First-principles data

Calculations on MnAsO2F2 (C2/c) with r2SCAN yield a magnetic moment of 0.7 μB/atom.
Calculations on Rh₆B₂Sn₅ (P6̄2m) ([112̄0] axis strained uniaxially by +1.6%) with PBEsol yield a mean transverse strain of -0.433 %.
Calculations on CuAsF₄ (Cmmm) (at 9 GPa) with PBEsol yield a lattice constant a of 6.479 Å, a lattice constant b of 6.613 Å, a lattice constant c of 3.379 Å, a density of 4.920 g/cm³, a mean distance to the nearest neighbour of 1.991 Å and a shortest distance from As to its first shell of neighbours of 1.971 Å.
With MACE-MPA-0 (machine-learned potential), we obtain for PtNi₃GeSi₃ (Pm) ([100] axis strained uniaxially by +2%) an energy relative to the unstrained cell of 2.071 meV/atom and a uniaxial stress, positive in tension of 2.463 GPa.
Calculations on hexagonal Rb₃As (-1% isotropic strain within the (0001) plane) with PBE yield a strain normal to the (0001) plane of 0.365 %.
With PBE, we obtain for K₂ZrMoO₆ (P4/mmm) (at 4 GPa) a density of states within about 0.2 eV of the Fermi level of 0.114 states/eV per atom.
With PBEsol, we obtain for AlGa2N3 (Imm2) (+1.5% biaxial strain in the (001) plane) a lattice constant a of 3.201 Å, a lattice constant b of 9.600 Å, a lattice constant c of 4.378 Å, a density of 5.146 g/cm³, a mean distance to the nearest neighbour of 1.918 Å and a shortest distance from Ga to its first shell of neighbours of 1.955 Å.
With SCAN, we obtain for Na3VAs2Cl2 (Fmm2) (at 0.5 GPa) a hole mass (harmonic mean over directions) of 0.499 m_e.
With revPBE, we obtain for Mg3Sn2O5 (I4/mmm) a theoretical smallest direct gap of 1.326 eV.
Calculations on SnGe3Si2N8 (Imm2) (-2% biaxial strain in the (001) plane) with PBEsol yield a hole mass (harmonic mean over directions) of 0.924 m_e, an energy relative to the unstrained cell of 10.34 meV/atom and a mean in-plane stress, positive in tension of -8.099 GPa.
Calculations on HfSSe (P3m1) with PET-OMat-S+D3(BJ) (machine-learned potential) yield an elastic constant C44 of 15.12 GPa.
Calculations on AlB2-type CrB₂ (at 16 GPa) with r2SCAN yield a density of states within about 0.2 eV of the Fermi level of 0.426 states/eV per atom, a mean Fermi velocity of 3.451 10⁵ m/s, a spin polarisation near the Fermi level of 60.98 % and a largest spin moment on one atom of 2.036 μB. Experimentally, CrB2 (hexagonal C32 (AlB2-type), P6/mmm) at ambient pressure has an ordered moment of 0.5 μB (single crystal, for Cr, neutron scattering).
Calculations on PbSi₇C₈ (P3m1) (at 5 GPa) with HSE06 (remark: doubtful: the step to a band edge, which was taken from another method's bands, may not hold here) yield a theoretical smallest direct gap of 1.677 eV.
Calculations on CdZnTe₂ (Pmc2₁) with PBE yield a theoretical band gap of 0.8 eV.
With r2SCAN+D3(BJ), we obtain for YbSi (Cmcm) ([100] axis strained uniaxially by +1.6%) a volume of 23 Å³/atom.
Calculations on Ca₂Cd₃Si (R3̄m) with PBE yield a formation energy of -0.2 eV/atom.
Calculations on NaScVO₄ (Pmc2₁) with r2SCAN yield a largest spin moment on one atom of 1.010 μB.
With r2SCAN, we obtain for TiPd austenite a density of states within about 0.2 eV of the Fermi level of 1.398 states/eV per atom and a mean Fermi velocity of 3.824 10⁵ m/s.
With SCAN, we obtain for HfMoSe₃Te (P3m1) (+3% isotropic strain within the (0001) plane) a density of states within about 0.2 eV of the Fermi level of 0.273 states/eV per atom.
With PET-OMat-S (machine-learned potential), we obtain for Mg₃FeB₈ (Cmmm) a bulk modulus of 162 GPa.
With HSE06, we obtain for MgMn₃F₈ (Immm) a magnetic moment of 0.4 μB/atom.
With PBE+U, we obtain for Mn₄BO₇ (P6₃) a formation energy of -2.1 eV/atom.
With PBEsol, we obtain for InAl5 (C2/m) (+4.5% uniaxial strain along [001], other dimensions held) a density of states within about 0.2 eV of the Fermi level of 0.447 states/eV per atom, an energy relative to the unstrained cell of 10.10 meV/atom and a uniaxial stress, positive in tension of 3.633 GPa.
Calculations on WC (Fm3̄m) (at the lattice parameters of TaC) with PBEsol yield a mean distance to the nearest neighbour of 2.222 Å and a mean distance from the W site to its 6 nearest neighbours of 2.222 Å.
With PBE0@PBE, we obtain for LiAgClBr (P4/mmm) (-2.4% biaxial strain in the (100) plane) a theoretical smallest direct gap of 5.042 eV.
Calculations on Nb₃V₂N₅ (C2/m) with PBE (remark: not the ground state) yield a magnetic moment of 0.2 μB/atom.
Calculations on Co₂Ni₃Si₁₀ (R3̄m) ([0001] axis strained uniaxially by +1.5%) with GFN1-xTB (tight binding) yield a volume of 14 Å³/atom.
With LDA, we obtain for HfSi₃C₂Ge₂ (P3m1) a volume of 15 Å³/atom.
With PBEsol, we obtain for LaCrO₃ (Pm3̄m) (remark: not the ground state) a largest spin moment on one atom of 2.204 μB. Experiment gives LaCrO3 (perovskite, Pnma) an ordered moment of 2.8 μB (for Cr).
Calculations on NiAgCuAl (F4̄3m) with WC yield a density of states within about 0.2 eV of the Fermi level of 0.439 states/eV per atom and a mean Fermi velocity of 7.865 10⁵ m/s.
Calculations on MgZnHgTe3 (Imm2) (-2% biaxial strain in the (001) plane) with PBEsol yield a hole mass (harmonic mean over directions) of 0.178 m_e, an energy relative to the unstrained cell of 3.884 meV/atom and a mean in-plane stress, positive in tension of -0.961 GPa.
With PBE, we obtain for HgSiSb₂ (R3m) (at 4.5 GPa) a theoretical band gap of 0.0 eV.